Crystal  Symmetry  Theory  Shear modulus [GPa]  E-modulus [GPa]  Poisson's ratio σ  Density [g/cm^3]  Bulk modulus B [GPa]  Universal elastic anisotropy index  observed
Dy(OH)2Cl  P2_1/m, no. 11  r2SCAN+rVV10  28.1  72.3  0.29  5.58  43.4  7.9  -
Ta5Si  Cmmm, no. 65  DFT-r2SCAN  63.5  173  0.36  15  205  2.8  Ta5Si (hexagonal): density 12.86 g/cm³ (theoretical density)
C12H9I2N3Pb  Cc  r2SCAN+rVV10  3.8  10.3  0.36  3.09  11.9  11  -
Ir2ZnGa  P4/mmm, no. 123  DFT-r2SCAN  108  281  0.31  15.8  242  0.07  -
Tm2Au2Sn  P42/mnm  DFT-r2SCAN  42.3  110  0.31  12.7  94.7  0.32  -
thortveitite (Sc2Si2O7)  C2/m, no. 12  DFT-r2SCAN  78.3  204  0.30  3.39  171  0.50  Young's modulus 229 GPa (beta (type C), ceramic, 300 K, nanoindentation), density 3.39 g/cm³
Hf2V3Rh  R-3m, no. 166  DFT-r2SCAN  73.7  195  0.32  10.5  183  0.16  -
Na2Ho2B2TeO10  P2_1/c, no. 14  DFT-r2SCAN  49.6  130  0.31  5.62  110  0.62  -
MgCoZn  Imma, no. 74  DFT-r2SCAN  54.8  138  0.26  5.70  94.9  0.37  -
FeV3(PO4)6  R3, no. 146  r2SCAN+U  44.2  107  0.21  3.01  62.5  0.67  -
SrCaSn2P2  P4mm, no. 99  r2SCAN+rVV10  29.2  73.4  0.26  4.41  50.2  1.5  -
Ca2La3Sn3  P6_3/mcm, no. 193  DFT-r2SCAN  30.8  75.1  0.22  5.28  44.1  0.18  -
Ba2LuTaO6  Fm-3m  DFT-r2SCAN  96.7  241  0.24  8.19  157  0.14  -
Y3Sb2P  P-3m1, no. 164  r2SCAN+rVV10  46.2  115  0.24  5.53  73.3  0.90  -
Cu2MnSbS4  I-42m  DFT-r2SCAN  6.1  17.8  0.46  4.32  66.1  4.6  -
Y4IrSn3  Pmm2  DFT-r2SCAN  34.4  89.6  0.30  7.19  75.3  1.0  -
ScFeRu2C  P4/mmm  DFT-r2SCAN  105  271  0.29  8.09  217  0.84  -
Ru2PtAl3  Cmmm, no. 65  DFT-r2SCAN  126  317  0.26  9.82  220  0.05  -
MnNi2Zn2  C2/m, no. 12  DFT-r2SCAN  53.0  142  0.34  8.29  146  4.7  -
V4SnC2As  P-6m2  DFT-r2SCAN  94.9  240  0.26  6.92  169  0.00  -
Y4AlSi3  Pmm2, no. 25  DFT-r2SCAN  63.0  152  0.21  4.29  85.8  0.36  -
Cu2FeF9  P-3m1, no. 164  r2SCAN+U  56.1  145  0.29  3.67  116  2.7  -
luzonite-type InGa3P4  P-43m  DFT-r2SCAN  49.6  124  0.25  4.31  81.7  0.45  -
NbIrP  P-62m, no. 189  DFT-r2SCAN  103  271  0.32  12.1  251  0.13  -
double perovskite Ca2CoReO6  -  r2SCAN+U  63.7  168  0.32  6.06  151  0.17  -
SrRu4Sb12  Im-3, no. 204  DFT-r2SCAN  52.4  134  0.28  7.92  101  0.30  -
Cs2NaErF6  Fm-3m  DFT-r2SCAN  21.3  54.0  0.27  5.22  38.8  0.02  -
Mg2HfFeRh4  P4/mmm, no. 123  DFT-r2SCAN  87.0  223  0.28  9.71  171  0.02  -
ZnP4O11  P-1, no. 2  DFT-r2SCAN  33.3  76.4  0.15  3.05  35.5  0.24  -
Y3ScCSb2  Immm, no. 71  DFT-r2SCAN  42.8  109  0.27  5.57  78.5  0.96  -
La2AlSi  Amm2  DFT-r2SCAN  36.8  90.9  0.24  4.99  57.3  0.47  -
Au7Sn  C2/m  DFT-r2SCAN  12.6  36.7  0.45  17.1  133  0.68  -